Task: estimate the RPBE result for orthorhombic ordered W0.5Mo0.5Te2 (No. 51) (compare: mixture).
Answer: band gap in RPBE 1.00 eV

Task: estimate the r2SCAN+U result for Pb2MnF6 (Cmce).
Answer: net magnetic moment 0.00 μB/atom

Task: estimate the HSE06 result for CsRb3Hg2F4 (P4mm).
Answer: calculated least direct gap 2.24 eV

Q: What does r2SCAN give for monoclinic Mn2VO4 (No. 12)?
A: The density is 4.87 g/cm³ and the cohesive energy is 5.48 eV/atom.

Q: What does r2SCAN give for FeCo7Cu (R3)?
A: The volume is 11.2 Å³/atom.

Task: estimate the r2SCAN result for tetragonal Rb3AuBr2 (No. 139).
Answer: volume 41.8 Å³/atom

Q: What does r2SCAN+U give for rhombohedral Sr2MnMoO6 (No. 148)?
A: The largest atomic moment is 4.15 μB, the magnetisation is 0.00 T and the lead of parallel spins over the best other order is -15 meV per magnetic atom.
In experiments on Sr2MnMoO6 (P21/c), the ordered moment is 4.17 μB (for Mn, 1.8 K, neutron powder diffraction).

Task: estimate the PBE result for hexagonal SrAlSi (No. 187).
Answer: density 3.17 g/cm³, energy above competing phases -35 meV/atom, cohesive energy 3.60 eV/atom and states at Fermi level 0.43 per eV per atom

Q: What does r2SCAN give for Hf6Rh16Si7 (Fm-3m)?
A: The net magnetic moment is 0.00 μB/atom.

Q: What does r2SCAN give for rhombohedral PbMnF6 (No. 166)?
A: The calculated least direct gap is 3.41 eV.

Q: What does r2SCAN+rVV10 give for CsLi3F4 (P4/nmm)?
A: The formation energy is -3.08 eV/atom.

Q: What does r2SCAN give for monoclinic MnPtO4 (No. 10)?
A: The largest atomic moment is 2.43 μB, the magnetisation is 0.00 T and the lead of parallel spins over the best other order is -9 meV per magnetic atom.

Q: What does HSE06 give for monoclinic AgPbAuO2 (No. 15)?
A: The calculated band gap is 1.45 eV.

Task: estimate the r2SCAN result for rhombohedral DyLuS3 (No. 155) (remark: 4f levels left out).
Answer: calculated band gap 2.88 eV

Q: What does HSEsol give for defect chalcopyrite zinc indium selenide?
A: The formation energy is -0.72 eV/atom.

Task: estimate the r2SCAN result for orthorhombic Na2CdO2 (No. 60) (metal: Na).
Answer: reduction limit against Na 0.79 V, capacity for Na of the first step of reduction 141 mAh/g, oxidation limit against Na 1.80 V and capacity for Na of the first step of oxidation 70 mAh/g